Calculated properties

tetragonal BePbGeO$_4$ (I$\bar{4}$) was studied in PBEsol, where its V/N equals 13.5 Å³ per atom.
Within r2SCAN+rVV10, tetragonal SnHgLi$_2$Te$_4$ (I$\bar{4}$2m) is found to have a V/N of 32.3 Å³ per atom.
Within r²SCAN, hexagonal TcLuSrH$_6$ (P6$_3$mc) is found to have a V/N of 10.3 Å³ per atom.
Within r²SCAN, trigonal NiAs$_2$O$_6$ (P$\bar{3}$1m) is found to have a V/N of 9.7 Å³ per atom.
Within r2SCAN+rVV10, monoclinic Pb$_4$SeBr$_6$ (Cm) is found to have a V/N of 30.7 Å³ per atom.
Experimentally, PdAsS (P213) has a volume of 17.56 Å³/atom (diffraction). cubic PdAsS (P2$_1$3) was studied in r²SCAN, where its V/N equals 17.9 Å³ per atom.
Within r²SCAN, rhombohedral Zn$_2$Be$_3$Co (R$\bar{3}$m) is found to have a V/N of 10.0 Å³ per atom.
monoclinic ThLi$_2$Cl$_6$ (C2/m) was studied in r2SCAN+rVV10, where its V/N equals 24.6 Å³ per atom.
Mg(ClO2)2 (P21/c) was studied in r2SCAN+rVV10, where its V/N equals 13.7 Å³ per atom.
Within r2SCANh, Tl2CdAs2Te5 (P3m1) is found to have a V/N of 31.8 Å³ per atom.
LaIn2I5 (Amm2) was studied in r2SCAN+rVV10, where its V/N equals 39.5 Å³ per atom.
Experimentally, Fe4LaP12 (Im-3) has a volume of 14.13 Å³/atom (diffraction). filled skutterudite Fe$_4$LaP$_{12}$ was studied in r²SCAN, where its V/N equals 14.0 Å³ per atom.